Simulation summary

* karrooite (MgTi2O5): r²SCANh volume 11.2 Å³ per atom; vs lab value: volume 11.37 Å³/atom (diffraction)